{"formula": "Mg2STe", "sg": "P3m1", "xc": "GGA-PBEsol", "Voigt–Reuss–Hill shear modulus [GPa]": 13.75, "modulus of elasticity (Hill average) [GPa]": 37.34, "elastic stiffness constant C11 [GPa]": 64.92, "elastic stiffness constant C12 [GPa]": 36.16, "elastic stiffness constant C13 [GPa]": 31.76}
{"formula": "NiAs-type PtSn", "sg": "P63/mmc", "case": "-0.5% uniaxial strain along [0001]", "xc": "PET-MAD-S 1.6 (machine-learned potential)", "E(ε) − E(0) [meV/atom]": 0.452, "uniaxial stress σ (positive in tension) [GPa]": -1.388}
{"formula": "trigonal Al10 Mo1 W1", "sg": "P312, #149", "case": "ε_[1-100] = -0.75%, uniaxial", "xc": "r²SCAN", "unit-cell edge length a [Å]": 4.840, "c-axis length [Å]": 8.841, "crystallographic density D_x [g/cm³]": 5.066, "average nearest-neighbor distance ⟨d_NN⟩ [Å]": 2.734, "minimum first-shell coordination distance d_min of Al [Å]": 2.729, "longest Al–neighbour distance in the first coordination sphere [Å]": 2.839}
{"formula": "Sc2GaAlO6", "sg": "P-6m2", "case": "+2.4% uniaxial strain along [11-20]", "xc": "GW (G0W0 from PBE)", "theoretical band gap E_g [eV]": 5.08}
{"formula": "EuGe2-type CaSi2", "sg": "P-3m1, #164", "case": "-1.5% equibiaxial strain in (11-20)", "xc": "LDA", "theoretical band gap E_g [eV]": 0.00, "experimental value": "unstrained CaSi2 (3-layer polytype, R-3m): band gap = 0 eV (metallic, no gap)"}
{"formula": "orthorhombic Mo1 O6 Te1", "sg": "Pmm2, #25", "xc": "GGA-PBEsol", "atomic volume [Å³ per atom]": 13.7}
{"formula": "TaWCN", "sg": "Cm", "xc": "PET-MAD-S 1.6 (machine-learned potential)", "atomic volume [Å³ per atom]": 10.7}
{"formula": "monoclinic Mo1 N5 W4", "sg": "Cm, #8", "case": "external pressure of 8 GPa", "xc": "CHGNet 0.3.0 (machine-learned potential)", "atomic volume [Å³ per atom]": 10.1}
{"formula": "trigonal Ga1 In1 Sb2", "sg": "P3m1, #156", "xc": "BLYP+D3", "Voigt–Reuss–Hill shear modulus [GPa]": 22.67, "modulus of elasticity (Hill average) [GPa]": 57.19, "elastic stiffness constant C11 [GPa]": 71.94, "elastic stiffness constant C12 [GPa]": 27.10, "elastic stiffness constant C13 [GPa]": 17.12, "elastic stiffness constant C33 [GPa]": 93.74}
{"formula": "zinc blende CdTe", "xc": "PBE+D3(BJ)", "remark": "without LO-TO splitting", "top zone-centre optical mode [cm-1]": 147, "experimental value": "highest zone-centre phonon = 141 cm⁻¹ (Raman scattering)"}
{"formula": "AlB2N2P", "sg": "Imm2", "case": "-2.4% biaxial strain in the (001) plane", "xc": "PBE+D3(BJ)", "N(E) within ~0.2 eV of E_F [states/eV per atom]": 0.097}
{"formula": "S1 Se1 Zr1", "case": "ultrathin sheet, in-plane strain: +0.5%, biaxial", "xc": "r²SCAN", "electron effective mass m* [m_0]": 0.45}
{"formula": "S1 Se3 Sn3 Te2", "case": "ultrathin sheet", "xc": "HSE06", "theoretical direct band gap [eV]": 0.588}
{"formula": "RbMnOF3", "sg": "Pbam", "xc": "PBE+U", "unit-cell edge length a [Å]": 7.787, "length of lattice vector b [Å]": 12.23, "c-axis length [Å]": 4.080}
{"formula": "B2 NbRu", "sg": "Pm-3m", "xc": "GGA-PBEsol", "N(E) within ~0.2 eV of E_F [states/eV per atom]": 1.540, "Fermi velocity averaged over the Fermi surface [10⁵ m/s]": 3.287}
{"formula": "monoclinic C6 Si5 Sn1", "sg": "C2, #5", "case": "+2.4% equibiaxial strain in (100)", "xc": "LDA", "theoretical direct band gap [eV]": 1.437}
{"formula": "monoclinic Cd1 Mg1 O3 Zn1", "sg": "Cm, #8", "case": "biaxially strained by +1.5% in the (001) plane, cell otherwise fixed", "xc": "r²SCAN", "remark": "doubtful", "directionally averaged hole effective mass (harmonic mean) [m_0]": 0.825}
{"formula": "Ga2B3N4Sb", "sg": "R3m", "xc": "PBE+D3(BJ)", "crystallographic density D_x [g/cm³]": 5.734, "average nearest-neighbor distance ⟨d_NN⟩ [Å]": 1.738, "unit-cell edge length a [Å]": 2.798, "c-axis length [Å]": 44.81, "average distance from the Sb site to the atoms in its nearest-neighbour shell [Å]": 2.661}
{"formula": "trigonal Al1 Ga2 N2 P1", "sg": "P3m1, #156", "case": "+1.5% equibiaxial strain in (0001)", "xc": "GGA-PBE", "atomic volume [Å³ per atom]": 14.4}
{"formula": "β-Sn", "sg": "I41/amd", "xc": "GGA-PBE", "remark": "without LO-TO splitting", "top zone-centre optical mode [cm-1]": 121, "experimental value": "highest zone-centre phonon = 125.1 cm⁻¹ (beta-Sn, body-centred tetragonal, 300 K, Raman scattering)"}
{"formula": "monoclinic Hf1 O8 Zr3", "sg": "C2/m, #12", "case": "ε_[010] = -1.5%, uniaxial", "xc": "GGA-PBEsol", "atomic volume [Å³ per atom]": 12.6}
{"formula": "orthorhombic B2 Gd2 V1", "sg": "Pnma, #62", "xc": "PBE+U", "unit-cell edge length a [Å]": 6.783, "length of lattice vector b [Å]": 5.283, "c-axis length [Å]": 10.66}
{"formula": "tetragonal K1 Li1 N2 Sn1", "sg": "P-4m2, #115", "xc": "GGA-PBE", "atomic volume [Å³ per atom]": 17.6}
{"formula": "cubic Cu2 Fe1 H6", "sg": "Fm-3m, #225", "xc": "GGA-PBE", "atomic volume [Å³ per atom]": 6.4}